DFT results

ordered MgGe₀.₅Si₀.₅N₂ (space group P2₁, No. 4) by r²SCAN -> calculated band gap 4.06 eV
wurtzite AlP (space group P6₃mc, No. 186) by HSE -> calculated widest gap near the Fermi level 2.680 eV, calculated gap between filled and empty levels 2.680 eV [expt.: AlP (cubic, F-43m): band gap = 2.4 eV (298 K)]
WMoVS6 (space group Cm), sheet, 2 layers by r2SCAN+rVV10 -> work function 5.96 eV
Na5Cl3Br2 (space group C2/m) by HSE06@PBE -> calculated smallest direct gap 5.772 eV
ordered AlSb₀.₅P₀.₅ (space group P-4m2, No. 115) by PBE+D3(BJ) -> mean electron effective mass 0.23 electron masses
PdPtS2 (space group I4122) by HSE (remark: doubtful) -> calculated band gap 0.98 eV
SnPt2S2TeSe3, sheet by r²SCAN -> formation energy -0.43 eV per atom
Ni₂Cu₃(001) slab (space group C2/m, No. 12), 5.3 Å thick by GGA-PBEsol -> work function 4.78 eV
M'-type YTaO₄(010) slab, 16.6 Å thick by HSE06@PBE -> ionization potential 8.79 eV
BaTiSi₃O₉ (space group P-6c2, No. 188), neutral Ti self-interstitial, 28-atom simulation cell by r2SCANh -> calculated widest gap near the Fermi level 2.923 eV, calculated gap between filled and empty levels 0.633 eV, net spin moment of the cell 4 μB, largest spin moment on one atom 2.259 μB
ordered W₀.₅Mo₀.₅Se₂ (space group Pmma, No. 51), 2D form, 1 monolayer by rev-vdW-DF2 -> hole mass (harmonic mean over directions) 0.552 m_e
ZrGe2Si3N8 (space group C2/m) by GGA-PBE -> calculated band gap 1.16 eV
NaBaPdH₃ (space group P6₃/mmc, No. 194), substitutional Ca on the Na site, 1/6 substitution by GGA-PBE -> net spin moment of the cell 0.989 μB, largest spin moment on one atom 0.071 μB
ordered Hf₀.₅Ti₀.₅C (space group P4/mmm, No. 123) by GGA-PBEsol -> elastic Debye temperature 653.1 K
Cd₃Ga₂SnO₈ (space group Cm, No. 8), substitutional N on the O site (site 4 of 8), dopant: N, 6.25% by DFT-LDA -> net spin moment of the cell 1 μB, largest spin moment on one atom 0.395 μB
MnSb(11-20) slab (space group P6₃/mmc, No. 194), 6.0 Å thick by PET-OMat-S (machine-learned potential) -> surface energy 0.93 J/m²
zinc blende GaAs(110) slab (space group F-43m, No. 216), 12.2 Å thick by revPBE+D3 -> ionization potential 4.74 eV [expt.: ionisation energy = 5.47 eV ((110) face)]
ordered Si₀.₅Ge₀.₅O₂ (space group P2₁, No. 4) by DFT-LDA -> calculated smallest direct gap 4.148 eV
WSeTe, 2D form by HSE (remark: doubtful) -> electron affinity 3.81 eV
CoNi (space group R-3m, No. 166) by DFT-LDA -> net magnetic moment 1.11 μB per atom [expt.: CoNi (Fm-3m): saturation moment per atom = 1.2 μB (extrapolated to 0 K and infinite field, magnetic induction)]
ZrTi₂N₃(001) slab (space group Immm, No. 71), 18.4 Å thick by r²SCAN -> density of states within about 0.2 eV of the Fermi level 0.415 states/eV per atom
HfPt3S3Se5 (space group Pm), sheet, 1 layer by r2SCAN+D3(BJ) -> mean distance to the nearest neighbour 2.460 Å, height between the outermost atoms 3.055 Å, lattice constant a 3.649 Å, lattice constant b 12.32 Å
Zn4TeSe3 (space group P-43m) by GGA-PBE -> volume 25.0 Å³ per atom
W (space group Im-3m, No. 229), neutral B interstitial, 32-atom supercell, referenced to the pure elements by PET-OMat-S (machine-learned potential) -> formation energy 2.22 eV